When InGa2Sb2Bi in P3m1 is calculated with DFT (LDA), the average volume per atom is 30.7 Å³ per atom.
When NbZrO4 in R-3m is calculated with DFT-PBE, the average volume per atom is 10.9 Å³ per atom.
When SrCaSn2O6 in P4/mmm is calculated with rigid-ion Morse (force field), the average volume per atom is 13.2 Å³ per atom.
We ran DFT-PBEsol on Ge3SiO8 in P2 (-1.5% biaxial strain in the (100) plane) and found that its average volume per atom is 8.7 Å³ per atom.
We ran PET-MAD-S 1.6 (machine-learned potential) on Ge3Sn in Cm and found that its average volume per atom is 26.0 Å³ per atom.
When Al2EuGe in Pnma is calculated with PBE+U, the average volume per atom is 22.5 Å³ per atom.
When Fe3Ge in Pm-3m is calculated with DFT (LDA), the average volume per atom is 11.1 Å³ per atom. As measured, Fe3Ge (P63/mmc) has a volume of 12.21 Å³/atom (diffraction).
We ran PET-MAD-S 1.6+D3(BJ) (machine-learned potential) on InSc2YN4 in R-3m (-3.6% uniaxial strain along [0001]) and found that its average volume per atom is 12.0 Å³ per atom.
We ran DFT-r2SCAN on Bi2In2Ni3 in C2/m (+4.5% biaxial strain in the (100) plane) and found that its average volume per atom is 20.3 Å³ per atom.
We ran DFT (LDA) on AlInSc2O6 in P-6m2 (at 16 GPa) and found that its average volume per atom is 10.6 Å³ per atom.
When B1 cesium chloride (+1% uniaxial strain along [111]) is calculated with DFT-PBE, the average volume per atom is 44.3 Å³ per atom. Measurements on unstrained CsCl (Fm-3m) find a volume of 43.24 Å³/atom (diffraction).
When NiCoO3 in R-3 (-4.5% biaxial strain in the (0001) plane) is calculated with DFT-PBEsol, the average volume per atom is 8.2 Å³ per atom.
When Cu2ZnSnSe4 in I-42m is calculated with SevenNet-l3i5 (machine-learned potential), the average volume per atom is 23.9 Å³ per atom. As measured, it has a volume of 22.93 Å³/atom (diffraction).
We ran DFT (LDA) on Sn2GeSi in P3m1 (+3% uniaxial strain along [0001]) and found that its average volume per atom is 27.8 Å³ per atom.
When TiSnYb2O6 in P4/mmm is calculated with MACE-MPA-0 (machine-learned potential), the average volume per atom is 12.2 Å³ per atom.
When tetragonal Ruddlesden-Popper Hf2Sr3O7 is calculated with DFT-PBEsol, the average volume per atom is 14.5 Å³ per atom.